Simulation summary

| Formula | Symmetry | System | expt. | Functional | Remark | Result |
|---|---|---|---|---|---|---|
| NbRe | Cmmm | - | - | r²SCAN | - | volume per atom 16 Å³ per atom |
| LiSiNO | Pca21 | -2.4% uniaxial strain along [010] | - | HSE06@PBE | - | calculated Eg 7.0 eV |
| Mo4Se5S3 | Cm | - | - | rev-vdW-DF2 | - | volume per atom 20 Å³ per atom |
| Ta3Ti2WN6 | P3 | (0001) plane strained biaxially by +1.2% | - | PBE | - | lattice parameter along the a axis 5.236 Å; unit-cell edge length c 5.725 Å; density 11.07 g/cc; ⟨dNN⟩ 2.065 Å; d_min(Ta–first shell) 2.156 Å; maximum first-shell bond length around tantalum 2.180 Å |
| Sr2CeWS6 | P4/mmm | - | - | LDA (VWN) | doubtful | largest atomic spin magnetic moment 0.000 μ_B |
| β-silicon nitride | - | - | Si3N4 (cubic spinel, Fd-3m): band gap = 4.8 eV (powder, soft X-ray absorption and emission spectroscopy) | PBE0+D3(BJ) | - | calculated direct band gap 6.681 eV |
| PtCu2Al | R-3m | - | - | PET-OMat-S (machine-learned potential) | - | lowest zone-centre optic mode frequency (negative when imaginary) 70.83 cm^-1 |
| LaTaTe | P4/nmm | pressure: 2 GPa | - | PBE | - | lattice parameter along the a axis 3.987 Å; unit-cell edge length c 10.76 Å; density 8.689 g/cc; ⟨dNN⟩ 3.036 Å; d_min(La–first shell) 3.145 Å; maximum first-shell bond length around lanthanum 3.987 Å |
| Nb2Ru4CuAl3 | Amm2 | - | - | r²SCAN | - | maximum first-shell bond length around ruthenium 3.127 Å |
| scandium aluminate | R3c | -1% uniaxial strain parallel to [1-100] | - | r²SCAN | - | reciprocal of the direction-averaged inverse hole effective mass 1.148 m_e; strain-induced change in total energy 0.909 meV atom⁻¹; uniaxial normal stress (compression negative) -3.035 GPa |
| Fe2CoNi | P4/mmm | - | - | PBE | - | average DOS within approximately ±0.2 eV of the Fermi level 1.161 states/eV per atom; avg. Fermi velocity vF 2.423 10⁵ m/s; spin polarization P close to the Fermi level -75.27 %; largest atomic spin magnetic moment 2.711 μ_B |
| Li4AsH | I4_1/a | -2.25% axial strain along [001] at fixed cross-section | - | PBEsol | - | electron effective mass m* 0.30 m_e |
| spinel Al2CdSe4 | - | - | - | PBEsol | - | enthalpy of formation -0.8 eV per atom |
| Al2Ti | Immm | - | - | PBE | - | average DOS within approximately ±0.2 eV of the Fermi level 0.978 states/eV per atom; avg. Fermi velocity vF 3.186 10⁵ m/s; free-carrier plasma energy averaged over all directions 4.919 eV; ⟨ρλ⟩ (orientational average) 8.924 10⁻¹⁶ Ω m² |
| Ga5AlN6 | R3 | - | - | PET-OMat-S (machine-learned potential) | without LO-TO splitting | highest phonon wavenumber at q = 0 (without LO–TO splitting) 671 cm^-1 |
| PbCdTe2 | R-3m | - | - | PET-OMAD-S (machine-learned potential) | - | polycrystalline shear modulus in the Voigt-Reuss-Hill approximation 20.68 GPa; VRH Young's modulus 53.74 GPa; C11 70.56 GPa; C12 32.34 GPa; C13 31.67 GPa; C33 68.85 GPa |
| LiMgSn | P6_3/mmc | - | - | revPBE+D3(BJ) | doubtful: it includes the strain energy of another functional's geometry | enthalpy of formation -0.3 eV per atom |
| Au7Cu | C2/m | (100) plane strained biaxially by +2% | - | PBEsol | - | lattice parameter along the a axis 9.757 Å; unit-cell edge length b 5.868 Å; unit-cell edge length c 5.065 Å; density 17.69 g/cc; ⟨dNN⟩ 2.792 Å; d_min(Au–first shell) 2.739 Å |
| TaNbAsP | Imm2 | (100) plane strained biaxially by +0.5% | - | PBE | doubtful: the k-mesh, or the interpolation on it, may be too coarse | average DOS within approximately ±0.2 eV of the Fermi level 0.151 states/eV per atom |
| Al2PSb | R3m | +1.2% shear strain between [1-100] and [11-20] | - | PBE | without LO-TO splitting | highest phonon wavenumber at q = 0 (without LO–TO splitting) 405 cm^-1 |
| magnesium sulphate | I-4 | - | MgSO4 (Pnma): volume = 11.30 Å³/atom (4 K, diffraction) | PBEsol | - | volume per atom 17 Å³ per atom |
| Fe3CoB4 | Pm | +2% uniaxial strain along [001], other dimensions held | - | r²SCAN | - | magnetization M 0.7 Bohr magnetons per atom |
| BaSnSbCl | Amm2 | on the lattice of PbSnSbCl | - | PBEsol | - | ⟨dNN⟩ 2.919 Å; ⟨d⟩ from the Ba site to its 11 NNs 3.478 Å |
| In3Al5Sb8 | Cm | - | - | PET-OMat-S (machine-learned potential) | - | polycrystalline shear modulus in the Voigt-Reuss-Hill approximation 23.46 GPa; VRH Young's modulus 59.71 GPa |
| HfSnGeSiO8 | Pmmm | - | - | MACE-MPA-0 (machine-learned potential) | - | volume per atom 11 Å³ per atom |
| MgIn2HfO6 | P-3m1 | +1.5% uniaxial strain along [11-20] | - | PET-MAD-S 1.6 (machine-learned potential) | - | volume per atom 13 Å³ per atom |
| Ga2NP | P3m1 | - | - | MACE-MPA-0+D3(BJ) (machine-learned potential) | - | volume per atom 15 Å³ per atom |
| anatase HfO2 | I41/amd | - | HfO2 (phase not stated): electronic permittivity = 4 (refractive index squared) | PBE | - | lowest zone-centre optic mode frequency (negative when imaginary) 114.5 cm^-1; orientationally averaged electronic relative permittivity εr,∞ 4.080 |
| CSi9 | I-4 | [100]–[001] shear strain: +1.5% | - | PET-MAD-S 1.6 (machine-learned potential) | - | strain-induced change in total energy 1.106 meV atom⁻¹; shear stress τ 1.316 GPa |
| W2Mo2S7Se | P3m1 | - | - | PBE+D3(BJ) | - | C13 11.22 GPa; C33 66.78 GPa; C44 21.70 GPa; νH 0.202 |
| W4S3Se5 | P3m1 | +2% biaxial strain in the (0001) plane | - | PET-OMat-S+D3(BJ) (machine-learned potential) | - | strain-induced change in total energy 11.23 meV atom⁻¹; average in-plane stress (tensile positive) 4.605 GPa |
| InNbC2 | P6_3mc | - | - | r²SCAN | - | volume per atom 15 Å³ per atom |